Calculated properties

Formula, Space group, System, Method, Remark, Result, experiment
ZrTiS2Se2, -, "sheet, +2% uniaxial strain along a shortest lattice vector", PET-OMat-S (machine-learned potential), -, "energy relative to the unstrained cell 2.878 meV/atom; uniaxial stress, positive in tension 1.208 N/m", -
ordered Mg₀.₅Zn₀.₅F₂, Cmmm, "+1.6% strain along the [010] axis, no transverse cell relaxation", PET-MAD-S 1.6 (machine-learned potential), -, lowest optical phonon at the zone centre (negative if imaginary) 72.33 cm⁻¹, -
MnFe₂Ni₃, C2/m, under uniaxial strain of -2% in the [100] direction, PBEsol, -, volume 11 Å³/atom, -
ordered Zn₀.₅Hg₀.₅S₀.₅Te₀.₅, P3m1, -, PET-OMat-S (machine-learned potential), -, shear modulus (Hill average) 17.08 GPa; Young's modulus (Hill average) 45.47 GPa; elastic constant C11 68.66 GPa; elastic constant C12 34.88 GPa; elastic constant C13 27.21 GPa; elastic constant C33 88.94 GPa, -
tetragonal germanium disulfide, I4̄2d, -, SevenNet-0 (machine-learned potential), doubtful: it relaxed to a cell whose proportions differ from the given one's by over 8%, volume 25 Å³/atom, volume 22.88 Å³/atom (diffraction)
ordered MoS₀.₅SeTe₀.₅, P3m1, -, PBE+D3(BJ), -, lattice constant a 3.296 Å; lattice constant c 12.82 Å; density 7.014 g/cm³; mean distance to the nearest neighbour 2.522 Å; shortest distance from Mo to its first shell of neighbours 2.426 Å; longest distance from Mo to its first shell of neighbours 2.698 Å, -
wurtzite aluminum arsenide, P6₃mc, -, GFN1-xTB (tight binding), -, transverse speed of sound in a polycrystal 2.651 km/s; elastic Debye temperature 316.9 K, "AlAs (sphalerite, F-43m): Debye temperature 400 K"
K2Na3Br5, I4/mmm, on the lattice of K2Na3Cl5, r2SCAN, -, lowest optical phonon at the zone centre (negative if imaginary) 29.03 cm⁻¹; mean electronic relative permittivity 2.779; long-wavelength refractive index (mean over directions) 1.667; birefringence (extraordinary less ordinary index) -0.007, -
TiRuO₄, Pmn2₁, under uniaxial strain of -0.75% in the [001] direction, MACE-MPA-0 (machine-learned potential), -, "energy relative to the unstrained cell 0.208 meV/atom; uniaxial stress, positive in tension -0.771 GPa", -
cubic perovskite YAlO3, Pm-3m, -, GW (G0W0@PBE), -, calculated band gap 4.6 eV, -
ordered Sn₁.₅Ge₁.₅N₄, R3, -, vdW-DF-cx, -, mean electron mass 0.14 m_e, -
Pb₂ZrSnO₆, Pmm2, "+1.5% strain along the [100] axis, no transverse cell relaxation", r2SCAN, -, mean electron mass 0.36 m_e, -
ordered W₀.₇₅Mo₀.₂₅O₂, Imm2, -, rev-vdW-DF2, -, mean electron mass 0.65 m_e, -
B3P2As, I-4m2, "+1% uniaxial strain along [100], other dimensions held", PBEsol, -, lowest optical phonon at the zone centre (negative if imaginary) 208.6 cm⁻¹, -
2H-tin disulfide, P3̄m1, under +2.25% shear between [112̄0] and [0001], MACE-MPA-0+D3(BJ) (machine-learned potential), -, lowest optical phonon at the zone centre (negative if imaginary) 198.6 cm⁻¹, -
ordered Sc₀.₇₅In₀.₂₅N, Pm3̄m, -, MACE-MPA-0 (machine-learned potential), -, longitudinal speed of sound in a polycrystal 8.400 km/s; transverse speed of sound in a polycrystal 5.135 km/s; elastic Debye temperature 741.1 K, -
TiSiN₂O, Cc, "ε_biax = +2.4% in the (010) plane, all other strains zero", B3LYP, -, calculated band gap 3.9 eV, -
rock-salt tin monosulfide, -, -, PBEsol, -, volume 24 Å³/atom, volume 24.39 Å³/atom (diffraction)
ordered In₀.₅Ga₀.₅P₀.₃₇₅As₀.₆₂₅, P3m1, -, MACE-MPA-0 (machine-learned potential), -, lowest optical phonon at the zone centre (negative if imaginary) 24.93 cm⁻¹, -
ordered Si₀.₅Ge₀.₅, P3m1, -, PET-OMAD-S (machine-learned potential), -, lowest optical phonon at the zone centre (negative if imaginary) 59.05 cm⁻¹, -
AuGaSn2O6, R3, -, SevenNet-0 (machine-learned potential), -, lowest optical phonon at the zone centre (negative if imaginary) 70.73 cm⁻¹, -
EuPt₄Ga₄, P6₃/mmc, -, PBE+U, -, energy of formation -0.7 eV/atom, -
manganese ditelluride (MnTe₂), Pa3̄, -, PBE, -, net moment 1.1 μB/atom, -
Sn2Ge5Se7, C2/m, -, PBEsol, -, shortest distance from Ge to its first shell of neighbours 2.697 Å; longest distance from Ge to its first shell of neighbours 2.944 Å, -